Crystal & Symmetry & Case & Method & Remark & Result & lab value \\
\hline
B1 SrSe & - & (110)-oriented surface, 11.0-Å-thick slab & GGA-PBEsol & - & surface energy σ 0.80 J m-2 & - \\
tetragonal Al1 Ga1 La2 O6 & I4/m & (100)-oriented surface, 10.8-Å-thick slab & LDA & - & electron affinity χ 3.27 eV & - \\
L12 TiPd$_{3}$ & - & neutral Ti-on-Pd antisite, cell size N$_{atoms}$ = 32 & GGA-PBEsol & - & average outward displacement of the defect's nearest neighbors 0.006 Å; maximum host-atom displacement 0.046 Å & - \\
wurtzite MgSe & - & (10$\bar{1}$0)-oriented surface, 14.6-Å-thick slab & RPBE+D3 & - & ionisation energy 6.25 eV & - \\
AgInCl4 & P-1 & - & GGA-PBE & doubtful & harmonic mean of the directional hole effective masses 3.022 m₀ & - \\
cubic Au1 Pd1 & Pm$\bar{3}$m & (110)-oriented surface, 9.1-Å-thick slab & GGA-PBE & doubtful & density of electronic states g(E) within roughly 0.2 eV on either side of the Fermi level 0.789 states/eV per atom & - \\
Pd2GeSi & Pmc21 & - & LDA & doubtful: it includes the strain energy of another functional's geometry & formation energy from the elements -0.50 eV atom⁻¹ & - \\
rhombohedral Al2 Cu3 Ni3 & R$\bar{3}$m & (11$\bar{2}$0)-oriented surface, 10.2-Å-thick slab & r²SCAN+rVV10 & - & work function 4.93 eV & - \\
monoclinic Hf2 S5 Se3 Zr2 & Cm & ultrathin sheet, 1L & LDA & - & electron affinity χ 5.58 eV & - \\
cubic ordered PbSe$_{0.25}$S$_{0.75}$ & Pm$\bar{3}$m & neutral vacancy on the Se sublattice, cell size N$_{atoms}$ = 32 & GGA-PBE & doubtful: the moment doesn't fit the electron count, so bands are partly filled on this k-mesh & total spin magnetic moment of the cell 0.747 μ_B; maximum local spin moment 0.037 μ_B & - \\
triclinic ordered CdSe$_{0.5}$Te$_{0.5}$ & P1 & neutral Se-on-Te antisite (site 1 of 3), cell size N$_{atoms}$ = 24 & GGA-PBEsol & - & calculated largest eigenvalue gap in the neighborhood of the Fermi level 0.278 eV; calculated energy gap between occupied and unoccupied states 0.278 eV & - \\
rock-salt BaS & - & - & LDA & - & V/N 31.3 Å³/atom & volume 32.58 Å³/atom (diffraction) \\
tetragonal Al1 B1 P2 & P$\bar{4}$m2 & neutral P-on-B antisite, cell size N$_{atoms}$ = 32 & GGA-PBEsol & - & average outward displacement of the defect's nearest neighbors 0.315 Å; maximum host-atom displacement 0.316 Å & - \\
Ti4Al2CN & P-3m1 & (10-10) surface, 10.5 Å film & MACE-MPA-0 (machine-learned potential) & - & surface energy σ 2.55 J m-2 & - \\
hexagonal Hg2 Na1 & P6/mmm & (10$\bar{1}$0)-oriented surface, 13.4-Å-thick slab & GGA-PBEsol & doubtful: it includes the strain energy of another functional's geometry & surface energy σ 0.57 J m-2 & - \\
rhombohedral Na1 S2 Y1 & R$\bar{3}$m & neutral Na interstitial, vs. pure elements, 28 atoms/cell & r²SCAN & - & E$_{f}$ 1.48 eV & - \\
rhombohedral Bi1 Na1 O6 Ti2 & R3 & neutral vacancy on the Bi sublattice, cell size N$_{atoms}$ = 40 & HSE06+D3(BJ) & - & calculated largest eigenvalue gap in the neighborhood of the Fermi level 1.835 eV; calculated energy gap between occupied and unoccupied states 1.082 eV; total spin magnetic moment of the cell 1 μ_B; maximum local spin moment 0.216 μ_B & undoped Bi1 Na1 O6 Ti2 (alloy, R3c): band gap 3.26 eV (diffuse reflectance) \\
hexagonal Au2 Sr1 & P6/mmm & neutral Au interstitial, 36-atom simulation cell, Sr-rich chemical potentials & revTPSS & doubtful: it includes the strain energy of another functional's geometry & E$_{f}$ 1.27 eV & - \\
trigonal Bi2 Se1 & P$\bar{3}$m1 & Te replacing Se (6-fold site), 1 out of 12 & LDA & - & substitution energy E$_{sub}$ 0.28 eV & - \\
rhombohedral Al1 In1 P1 Sb1 & R3m & (11$\bar{2}$0)-oriented surface, 10.8-Å-thick slab & PBE+D3(BJ) & - & electron affinity χ 4.14 eV & - \\
BaCoNiAs2 & I-4m2 & - & PET-OMat-S (machine-learned potential) & - & V/N 20.2 Å³/atom & - \\
tetragonal Co1 Ni3 & I4/mmm & (100)-oriented surface, 5.2-Å-thick slab & MEAM (force field) & - & surface energy σ 1.94 J m-2 & - \\
HfTi3O8 & P2/m & N substituting for O (site 1 of 4), 12.5% N & revPBE & - & total spin magnetic moment of the cell 1 μ_B; maximum local spin moment 0.359 μ_B & - \\
wurtzite GaAs & P6$_{3}$mc & - & PET-OMAD-S (machine-learned potential) & - & formation energy from the elements -0.31 eV atom⁻¹ & GaAs (cubic, F-43m): formation enthalpy -72 kJ/mol \\
Al2CO & P-6m2 & (11-20) surface, 5.2 Å film & GGA-PBEsol & - & ionisation energy 4.90 eV & - \\
tetragonal Al2 As3 Ga1 & I$\bar{4}$m2 & (100)-oriented surface, 4.0-Å-thick slab & HSE & - & calculated energy gap 2.48 eV & - \\
Nb2W3C2N3 & P-6m2 & B substituting for C, 1 in 8 & GGA-PBE & - & substitution energy E$_{sub}$ 0.23 eV & - \\
tetragonal B4 C4 Ca1 Pb1 & I422 & neutral Pb-on-Ca antisite, vs. pure elements, 40 atoms/cell & BLYP & doubtful: it includes the strain energy of another functional's geometry & E$_{f}$ 4.14 eV & - \\
tetragonal ordered AlP$_{0.4}$As$_{0.6}$ & I$\bar{4}$m2 & - & PET-OMat-S (machine-learned potential) & - & V/N 22.4 Å³/atom & - \\
sphalerite-type CdSe & - & (110)-oriented surface, 4.3-Å-thick slab & PBE+D4 & - & ionisation energy 5.80 eV & CdSe (wurtzite, P63mc): ionisation energy 6.62 eV ((110) face, photothreshold) \\
tetragonal Ga1 In2 Sb3 & I$\bar{4}$m2 & (100)-oriented surface, 4.6-Å-thick slab & GGA-PBE & - & ionisation energy 4.76 eV & - \\
AuCd & P-6m2 & (11-20) surface, 7.6 Å film & PBE+D3 & doubtful: it includes the strain energy of another functional's geometry & surface energy σ 1.26 J m-2 & - \\